Computed values

revPBE predicts that KYS2 (space group R-3m) (at 2 GPa) has a V/N of 26 A^3/atom. As measured, KYS2 (R-3m) at ambient pressure has a volume of 25.54 Å³/atom (293 K, diffraction).